How well do first-principles methods describe PdCaF6 (R-3)?

Lattice constant a: calculated: GGA-PBEsol 5.224 Å; r²SCAN 5.183 Å | measured: 5.19 Å (LiSbF6 type)
Volume: calculated: DFT-LDA 13 Å³/atom; r²SCAN 14.21 Å³/atom; RPBE 14.92 Å³/atom; MACE-MPA-0 (machine-learned potential) 16.31 Å³/atom; optB88-vdW 13.86 Å³/atom; r2SCAN+rVV10 13.6 Å³/atom; PW91 15.49 Å³/atom; GGA-PBEsol 14.32 Å³/atom; PBE0 15.69 Å³/atom; HSE 15.75 Å³/atom; r2SCAN+U 14.22 Å³/atom; PET-OMAD-S (machine-learned potential) 14.77 Å³/atom | measured: 14.18 Å³/atom (diffraction)
Lattice constant c: calculated: GGA-PBEsol 14.54 Å; GGA-PBE 14.63 Å; r²SCAN 14.66 Å | measured: 14.59 Å
Density: calculated: r²SCAN 3.8 g/cm³; GGA-PBEsol 3.775 g/cm³; HSE 3.43 g/cm³; PBE0 3.45 g/cm³; r2SCAN+rVV10 3.98 g/cm³; GGA-PBE 3.425 g/cm³; r2SCAN+U 3.8 g/cm³ | measured: 3.8 g/cm³ (LiSbF6 type, direct density measurement); 3.81 g/cm³ (LiSbF6 type, X-ray)